LDA predicts that Ti substituting for V in NaCaVO4 [Cmcm] (1 in 4) has a calculated largest energy gap near the Fermi level of 3.452 eV and a calculated ε(lowest unoccupied) − ε(highest occupied) of 0.000 eV.
r²SCAN+rVV10 gives a neutral K vacancy (site 2 of 2) in K2Mn3S4 [P2/c] (36-atom cell) (remark: not the ground state) a calculated largest energy gap near the Fermi level of 1.073 eV and a calculated ε(lowest unoccupied) − ε(highest occupied) of 0.000 eV.
r²SCAN predicts that neutral antisite S on the Te sublattice (S_Te) (site 4 of 6) in Cd8SSeTe6 [R3m, no. 160] (48-site supercell) has a calculated largest energy gap near the Fermi level of 0.694 eV and a calculated ε(lowest unoccupied) − ε(highest occupied) of 0.694 eV.
HSE06 gives AlNaPH [P63mc, no. 186] a calculated largest energy gap near the Fermi level of 3.162 eV and a calculated ε(lowest unoccupied) − ε(highest occupied) of 3.162 eV.
Experimentally, undoped Pb0.8Sn0.2S (alloy, Pnma) has a band gap of 1.22 eV (295 K, diffuse reflectance). r²SCAN+rVV10 predicts that a P dopant on a S site (P_S) (next to 5 Pb and 1 Sn) in SnPb4S5 [C2/m, no. 12] (site fraction 1/15) has a calculated largest energy gap near the Fermi level of 0.264 eV and a calculated ε(lowest unoccupied) − ε(highest occupied) of 0.000 eV.
r²SCAN+rVV10 predicts that Na3Ag3Mn3Te5S [P3] (far pair) (remark: not the ground state) has a calculated largest energy gap near the Fermi level of 0.675 eV and a calculated ε(lowest unoccupied) − ε(highest occupied) of 0.675 eV.
HSE06 gives a Hg dopant on a Ga site (Hg_Ga) in Ga2CaAs2 [P63/mmc, no. 194] (site fraction 1/28) a calculated largest energy gap near the Fermi level of 0.405 eV and a calculated ε(lowest unoccupied) − ε(highest occupied) of 0.000 eV.
HSE06 gives a neutral vacant Sc site (Vac_Sc) in AlCr2ScO6 [R3, no. 146] (40-site supercell) a calculated largest energy gap near the Fermi level of 1.791 eV, a calculated ε(lowest unoccupied) − ε(highest occupied) of 1.230 eV, a total magnetic moment per cell of 21 Bohr magnetons and a maximum spin magnetic moment on a single atom of 2.899 Bohr magnetons.
r²SCAN predicts that an In dopant on a Ge site (In_Ge) (6-fold site) in SrGe2O5 [C2/c, no. 15] (site fraction 1/8) has a calculated largest energy gap near the Fermi level of 2.988 eV and a calculated ε(lowest unoccupied) − ε(highest occupied) of 0.000 eV.
DD-r²SCANH gives CuAg2FrSe2 [C2/m, no. 12] a calculated largest energy gap near the Fermi level of 3.427 eV and a calculated ε(lowest unoccupied) − ε(highest occupied) of 3.427 eV.
PBEsol predicts that ZnCdTe2 [R3m, no. 160] (-3% biaxial epitaxial strain on (0001), i.e. {111} referred to the cubic parent cell) has a calculated largest energy gap near the Fermi level of 0.643 eV and a calculated ε(lowest unoccupied) − ε(highest occupied) of 0.643 eV.
r²SCAN predicts that an Ag dopant on a Cd site (Ag_Cd) (site 5 of 5) in HgCd5Se5Te [Cm, no. 8] (site fraction 1/15) has a calculated largest energy gap near the Fermi level of 0.573 eV and a calculated ε(lowest unoccupied) − ε(highest occupied) of 0.000 eV.
Experimentally, undoped SnCaO3 (R-3) has a band gap of 4.4 eV (powder, optical absorption). HSE06 gives a Gd dopant on a Ca site (Gd_Ca) in ilmenite-type SnCaO3 (12.5% Gd-doped) a calculated largest energy gap near the Fermi level of 4.439 eV and a calculated ε(lowest unoccupied) − ε(highest occupied) of 0.000 eV.
In experiments on undoped AlCuS2 (I-42d), the band gap is 3.4 eV. HSE06 predicts that a Sb dopant on a Cu site (Sb_Cu) in chalcopyrite AlCuS2 (site fraction 1/10) has a calculated largest energy gap near the Fermi level of 1.703 eV and a calculated ε(lowest unoccupied) − ε(highest occupied) of 1.703 eV.
PBEsol predicts that a neutral Si-on-Al antisite in SrAlSiN3 [P21] (48-atom cell) has a calculated largest energy gap near the Fermi level of 3.304 eV and a calculated ε(lowest unoccupied) − ε(highest occupied) of 0.000 eV.
HSE12s gives HfCu3Cs2F12 [R-3m, no. 166] (remark: not the ground state; doubtful) a calculated largest energy gap near the Fermi level of 6.242 eV.
HSE06 predicts that Zr substituting for Bi (site 1 of 2) in Sr2Bi2O5 [P21/m] (1 in 8) has a calculated largest energy gap near the Fermi level of 3.116 eV and a calculated ε(lowest unoccupied) − ε(highest occupied) of 0.000 eV.
DD-r²SCANH gives a Pd dopant on an In site (Pd_In) (next to 1 Cl and 5 I) in In4ClI3 [Cmmm, no. 65] (site fraction 1/16) (remark: doubtful: the cells may differ in a second way, such as a distortion that only some of them made, so their differences needn't come from the stated change) a calculated largest energy gap near the Fermi level of 1.562 eV and a calculated ε(lowest unoccupied) − ε(highest occupied) of 1.562 eV.
r²SCAN predicts that AuNa3O2 [P42/mnm, no. 136] has a calculated largest energy gap near the Fermi level of 2.061 eV and a calculated ε(lowest unoccupied) − ε(highest occupied) of 2.061 eV.
GW (G0W0@r²SCAN) predicts that Bi2Ge3O9 [P63/m, no. 176] has a calculated largest energy gap near the Fermi level of 5.298 eV and a calculated ε(lowest unoccupied) − ε(highest occupied) of 5.298 eV.
HISS+SOC predicts that neutral interstitial O (O_i) in ZrCs2Se3 [Cmcm, no. 63] (24-site supercell) has a calculated largest energy gap near the Fermi level of 2.685 eV and a calculated ε(lowest unoccupied) − ε(highest occupied) of 2.685 eV.
r²SCANh gives Cd3BeSe4 [P-43m, no. 215] a calculated largest energy gap near the Fermi level of 2.183 eV and a calculated ε(lowest unoccupied) − ε(highest occupied) of 2.183 eV.
RS-DDH predicts that an As dopant on a Bi site (As_Bi) in tetragonal scheelite VBiO4 [I41/a, no. 88] (site fraction 1/4) has a calculated largest energy gap near the Fermi level of 3.661 eV and a calculated ε(lowest unoccupied) − ε(highest occupied) of 3.661 eV.
HSE06 gives AlIn7As5Sb3 [Pm, no. 6] a calculated largest energy gap near the Fermi level of 0.246 eV and a calculated ε(lowest unoccupied) − ε(highest occupied) of 0.246 eV.
PBEsol gives a neutral vacant Zn site (Vac_Zn) (site 1 of 4) in Zn2HgSeTe2 [Pm, no. 6] (24-site supercell) a calculated largest energy gap near the Fermi level of 0.433 eV and a calculated ε(lowest unoccupied) − ε(highest occupied) of 0.000 eV.
GW (G0W0@r²SCAN) gives SnGe3SeTe3 [Pm, no. 6] a calculated largest energy gap near the Fermi level of 0.477 eV and a calculated ε(lowest unoccupied) − ε(highest occupied) of 0.477 eV.
r²SCANh predicts that a neutral Ni-on-I antisite in LiNi2IO6 [R3] (40-atom cell) (remark: doubtful) has a calculated largest energy gap near the Fermi level of 1.365 eV.
DD-RSH-CAM predicts that a Pb dopant on a Sc site (Pb_Sc) (5-fold site) in Zn2Sc2O5 [R3m, no. 160] (site fraction 1/8) (remark: doubtful: the run may have ended in a false, metastable or unconverged electronic or spin state) has a calculated largest energy gap near the Fermi level of 1.903 eV, a calculated ε(lowest unoccupied) − ε(highest occupied) of 0.000 eV, a total magnetic moment per cell of 0.500 Bohr magnetons and a maximum spin magnetic moment on a single atom of 0.136 Bohr magnetons.
LDA gives a Cd dopant on an Au site (Cd_Au) in AuKRbAs [Ama2, no. 40] (site fraction 1/8) a calculated largest energy gap near the Fermi level of 0.794 eV and a calculated ε(lowest unoccupied) − ε(highest occupied) of 0.000 eV.
HSE06 gives neutral antisite P on the As sublattice (P_As) (site 2 of 3) in Ga8P3As5 [P2, no. 3] (32-site supercell) a calculated largest energy gap near the Fermi level of 1.886 eV and a calculated ε(lowest unoccupied) − ε(highest occupied) of 1.886 eV.
HSE06 gives a Ge dopant on an Al site (Ge_Al) in AlCuSSe [I212121, no. 24] (site fraction 1/8) (remark: doubtful) a calculated largest energy gap near the Fermi level of 0.978 eV.
r²SCAN0 gives a neutral Sn-on-Zr antisite in ZrRu2Sn [P4/mmm] (32-atom cell) a calculated largest energy gap near the Fermi level of 0.661 eV and a calculated ε(lowest unoccupied) − ε(highest occupied) of 0.661 eV.